According to PBEsol, Al4CoCu [P4/mmm] has a volume of 15 Å³ per atom. Measurements on unstrained C5Nb6 (C2/m) find a volume of 12.00 Å³/atom (diffraction). According to PBEsol, monoclinic C5Nb6 (+3% biaxial strain in the (010) plane) has a volume of 12 Å³ per atom. At the GFN1-xTB (tight binding) level, TiSSe [Cm] shows a volume of 20 Å³ per atom. According to PBEsol, Ge2TaV [Pmm2] has a volume of 15 Å³ per atom. At the PBE level, BaCdCl2F2 [R-3m] shows a volume of 24 Å³ per atom. According to r2SCAN+rVV10, titanium aluminide (TiAl) [P-3m1] has a volume of 17 Å³ per atom. According to PBE, AgInMo2O8 [I-4] has a volume of 13 Å³ per atom. According to MACE-MPA-0 (machine-learned potential), CuPt-ordered AlAs2Ga [R3m] (-4.5% uniaxial strain along [0001]) has a volume of 23 Å³ per atom. According to PBE+D3(BJ), AlB7N6P2 [Pm] has a volume of 12 Å³ per atom. According to PET-OMat-S (machine-learned potential), Al3In5N8 [P3m1] (+1.6% biaxial strain in the (0001) plane) has a volume of 14 Å³ per atom. At the GFN1-xTB (tight binding) level, CNTi2 [P4/mmm] (at 8 GPa) shows a volume of 9 Å³ per atom. At the PBEsol level, CCrNbSi [R3m] shows a volume of 12 Å³ per atom. At the PBEsol level, AlAsGaP [Pmm2] shows a volume of 22 Å³ per atom. At the PET-OMat-S (machine-learned potential) level, BInN2 [P3m1] (at 6 GPa) shows a volume of 10 Å³ per atom. At the PET-OMat-S (machine-learned potential) level, Cu2Li [I4/mmm] shows a volume of 12 Å³ per atom. At the vdW-DF-cx level, Ge5Sn3 [Pm] (at 0.5 GPa) shows a volume of 28 Å³ per atom. According to PET-MAD-S 1.6+D3(BJ) (machine-learned potential), As5Ga3In2 [C2] has a volume of 25 Å³ per atom. According to r2SCAN, ZrTi3N4 [Pm-3m] has a volume of 10 Å³ per atom. According to PET-MAD-S 1.6 (machine-learned potential), NbO10Ta3 [Pm] (+3.6% biaxial strain in the (001) plane) has a volume of 19 Å³ per atom. At the revTPSS level, KO6Sn2Ti [Amm2] shows a volume of 20 Å³ per atom. According to r2SCAN, C3GeSnTi3 [Pmmm] has a volume of 13 Å³ per atom. At the PBEsol level, CdCu2O4Sn [C2/m] (-2% biaxial strain in the (001) plane) shows a volume of 14 Å³ per atom. According to PBEsol, ZrMoC2 [P4/mmm] (+2.25% uniaxial strain along [001]) has a volume of 11 Å³ per atom. According to PET-OMat-S (machine-learned potential), NbO5Ta [I4mm] (at 2 GPa) has a volume of 19 Å³ per atom.